Formula & Space group & Case & lab value & Theory & Result \\
\hline
InGaN2 & Pmn21 & - & In0.5Ga0.5N (alloy, wurtzite, P63mc): band gap = 1.75 eV (film, 295 K, optical absorption) & HISS & calculated minimum direct energy gap 2.272 eV \\
ordered Mg$_{0.75}$Hg$_{0.25}$S & #215 & - & - & LDA & calculated minimum direct energy gap 1.975 eV \\
CdI2-type GeI2 & P-3m1 & +1.5% biaxial strain in the (0001) plane & unstrained GeI2 (P-3m1): band gap = 2.59 eV (optical measurement) & HISS & calculated minimum direct energy gap 2.878 eV \\
TiZr$_{3}$SSe$_{7}$ & #156 & (0001) in-plane biaxial strain of +0.5% & - & HSE06+D3 & calculated minimum direct energy gap 0.928 eV; E(ε) − E(0) 0.577 meV atom⁻¹; mean biaxial stress (tension positive) 0.707 GPa \\